At the SevenNet-0 (machine-learned potential) level, MnZn4 (Im-3m) (remark: not the ground state) shows a bulk modulus K of 83 GPa.
According to PET-MAD-S 1.6 (machine-learned potential), In2BAsSb2 (Pm) has a bulk modulus K of 57 GPa.
According to PET-OMat-S (machine-learned potential), Ni2InSb (Pmma) has a bulk modulus K of 104 GPa.
According to SCAN, body-centered cubic W has a bulk modulus K of 343 GPa. Experimentally, it has a bulk modulus of 308 GPa (bcc, earlier compression experiment).
According to DFT-r2SCAN, Sc3In2N5 (I4/mmm) has a bulk modulus K of 201 GPa.
At the DFT-PBE level, CuAu-type In0.5Ga0.5P shows a bulk modulus K of 67 GPa.
At the SevenNet-0 (machine-learned potential) level, Li3In (Pm-3m) shows a bulk modulus K of 24 GPa.
According to Stillinger-Weber (force field), CdZn4S5 (I-4m2) has a bulk modulus K of 75 GPa.